DFT results

We ran DFT (LDA) on a Sb atom occupying a Nb lattice site in Cu$_{3}$NbSe$_{4}$ (#111) (under -3% of biaxial strain in the (001) plane (on the ordered crystal's own axes), 1 in 4) and found that its theoretical largest eigenvalue gap in the neighborhood of the Fermi level is 1.010 eV and its theoretical E$_{gap}$ (HOMO-LUMO) is 0.055 eV. In the lab, undoped Cu3NbSe4 (P-43m) shows a band gap of 2.13 eV (optical). When Pb$_{3}$Si$_{2}$C$_{3}$ (#156) is calculated with DFT (LDA), the volume per atom is 17 Å³/atom. We ran PBE0@PBE on rock-salt PbTe and found that its theoretical smallest direct gap is 1.737 eV. In experiments on PbTe (Fm-3m), the smallest direct gap is 0.32 eV (rocksalt, 300 K, direct). We ran PBE+D3(BJ) on Al$_{2}$PSb(11$\bar{2}$0) (#156) (6.1 Å film) and found that its ionization potential (IP) is 5.1 eV. When a neutral As antisite on the Sb site (next to 4 Ga) in InGa$_{3}$As$_{2}$Sb$_{2}$ (#38) (32-atom cell, from the pure elements) is calculated with DFT-PBEsol (remark: doubtful: it includes the strain energy of another functional's geometry), the formation energy E$_{f}$ is 0.0 eV. We ran rSCAN on Zr$_{3}$WCo$_{2}$Si$_{3}$ (#38) and found that its theoretical bandgap is 0.0 eV. When a neutral Ru vacancy in FeSi-type RuSi (P213) (32-atom cell) is calculated with revTPSS, the theoretical E$_{gap}$ (HOMO-LUMO) is 0.000 eV. When a film, in (001) orientation, of Nb$_{3}$Au$_{2}$ (about 8 Å thick, with Zn for the outermost Au) is calculated with PW91, the theoretical bandgap is 0.0 eV.